Calculations on TiCuMg₂ (space group P4/mmm, No. 123) (at a pressure of 16 GPa) with DFT (PBEsol) yield a unit cell dimension a of 3.753 Å, a c of 4.103 Å, a density ρ of 4.599 g/cc, a mean NN distance of 2.654 Å and a ⟨dNN⟩ (Mg site, 12-fold coordination) of 2.738 Å. Calculations on orthorhombic NiSi (space group Pnma, No. 62) (+1% uniaxial deformation along [010]) with DFT (PBEsol) yield a unit cell dimension a of 5.116 Å, a lattice parameter b of 3.348 Å, a c of 5.525 Å, a density ρ of 6.090 g/cc, a mean NN distance of 2.266 Å and a distance from nickel to the closest atom in its first coordination shell of 2.266 Å. Experiment gives NiSi (orthorhombic Pnma) a = 5.186, b = 3.331 Å (Pnma setting, powder XRD, on the paper's own axes). Experiment gives unstrained NiSi (Pnma) a density of 5.99 g/cm³. With DFT (PBE), we obtain for AlZrB₄ (space group Pmmm, No. 47) a unit cell dimension a of 3.112 Å, a lattice parameter b of 3.422 Å, a c of 5.322 Å, a density ρ of 4.730 g/cc and a mean NN distance of 1.990 Å. With DFT (PBEsol), we obtain for MoTi₂N₃ (space group P3̄m1, No. 164) a unit cell dimension a of 2.958 Å, a c of 7.500 Å, a density ρ of 6.830 g/cc and a mean NN distance of 2.104 Å. With DFT-LDA, we obtain for AlZnScO₄ (space group R3m, No. 160) (-1.5% (0001) biaxial strain) a unit cell dimension a of 3.141 Å, a c of 25.36 Å, a density ρ of 4.629 g/cc, a mean NN distance of 1.902 Å, a distance from zinc to the closest atom in its first coordination shell of 1.923 Å and a first-shell Zn bond distance (max.) of 1.945 Å. Calculations on Mo₃W₂Al (space group Pm, No. 6) (+2% (100) biaxial strain) with r2SCAN meta-GGA yield a unit cell dimension a of 2.695 Å, a lattice parameter b of 4.537 Å, a c of 7.858 Å, a density ρ of 11.80 g/cc, a mean NN distance of 2.695 Å and a distance from molybdenum to the closest atom in its first coordination shell of 2.695 Å. With r2SCAN meta-GGA, we obtain for Pb₃GeTe₄ (space group P4/mmm, No. 123) a unit cell dimension a of 4.535 Å, a c of 12.84 Å, a density ρ of 7.574 g/cc and a mean NN distance of 3.135 Å. With DFT (PBEsol), we obtain for WTiSi₄ (space group F222, No. 22) (+1.6% (001) biaxial strain) a unit cell dimension a of 4.728 Å, a lattice parameter b of 8.325 Å, a c of 8.464 Å, a density ρ of 6.860 g/cc, a mean NN distance of 2.500 Å and a distance from titanium to the closest atom in its first coordination shell of 2.540 Å.